Calculations on ZrPd5 [Cmmm] with WC yield a density of states within about 0.2 eV of the Fermi level of 0.434 states/eV per atom. Calculations on In4PdNiCa2 [Amm2, #38] with PBEsol (remark: without LO-TO splitting) yield a top optical phonon of 195 cm-1. With PBEsol, we obtain for CdBeSeTe [Pmm2, #25] (+1% uniaxial deformation along [001]) (remark: doubtful) a static permittivity of 11. With LDA, we obtain for BaSe3 [C2/m, #12] a calculated band gap of 0.0 eV. Experiment gives BaSe3 (P-421m) a band gap of 1.6 eV (powder, optical absorption edge).